DFT results

Calculations on CaNi2P2 [I4/mmm] with DFT (r2SCAN) yield a minimum plasma frequency over all directions of 4.39 eV, an intraband plasma frequency maximised over crystal directions of 5.36 eV, a root mean square Fermi velocity of 5.49 10⁵ m/s, a bulk resistivity times mean free path, ρ0λ of 12.2 10⁻¹⁶ Ω m², a ρλ along the best axis of 10.1 10⁻¹⁶ Ω m² and a resistivity scaling figure of merit ρ0 × λ (worst axis) of 13.7 10⁻¹⁶ Ω m². With DFT (r2SCAN), we obtain for B2 AuZn [Pm-3m] an atomic volume of 16 Å³/atom. When it is measured, the volume is 15.58 Å³/atom (diffraction).